DFT results

[PBE] HfZrNb2S8 in P2/m, No. 10: d_avg (S site to first-shell neighbours) = 2.824 Å
[r2SCAN] Pb3C2Ge in Cm: E_form = 1.13 eV/atom
[HSE06@PBE] alpha-PbF2 in Pnma, No. 62: theoretical direct band gap = 5.784 eV; vs observed: PbF2 (Fm-3m): band gap = 5.84 eV (298 K, reflectance)
[PBE+U] Gd3Fe11Si4 in P6/mmm, No. 191: unit cell dimension a = 5.158 Å, unit-cell parameter c = 11.33 Å
[PET-OMat-S (machine-learned potential)] CdZnS2 in R3m, No. 160: mean atomic volume = 23.1 Å³ per atom
[HSE06+D4] CaZn3O4 in R3m, No. 160, -3.6% uniaxial strain parallel to [11-20]: theoretical band-gap energy = 2.67 eV
[AM05] TaTi3Si3Ge in Pm, No. 6: theoretical band-gap energy = 0.00 eV
[optB88-vdW] Ti3VC2N2 in Cm, No. 8, -3.6% (001) biaxial strain: density of states within about 0.2 eV of the Fermi energy = 0.409 states/eV per atom